Calculated properties

When In2AlP2Sb (Imm2) is calculated with revPBE, the E_f is -0.24 eV/atom.

We ran DFT (LDA) on Cd2I6Pb (R3m) and found that its harmonic mean of the directional hole effective masses is 0.855 m₀.

When rocksalt cesium chloride (Fm-3m) is calculated with DFT-PBE, the average volume per atom is 44.2 A^3/atom. In the lab, it shows a volume of 43.24 Å³/atom (diffraction).

We ran rev-vdW-DF2 on GeSi4C5 (R3m) and found that its average volume per atom is 10.8 A^3/atom.

When GeSi2O6 (C2) (+2.4% uniaxial strain along [100]) is calculated with hybrid DFT (HSE06), the calculated energy gap is 6.44 eV.

We ran MEAM (force field) on Co7Mn (P4/mmm) (+2.4% (001) biaxial strain) and found that its E_strain is 9.114 meV atom⁻¹ and its ⟨σ_∥⟩ (tension positive) is 5.241 GPa.

We ran DFT-PBEsol on HfO8Ti3 (C222) (+2.25% strain along the [100] axis, no transverse cell relaxation) and found that its E_strain is 5.172 meV atom⁻¹ and its uniaxial stress (+ tensile, − compressive) is 6.518 GPa.

We ran rev-vdW-DF2 on β-mercurous molybdate (P21/c) (+0.8% [001] uniaxial strain) and found that its harmonic mean of the directional hole effective masses is 0.815 m₀.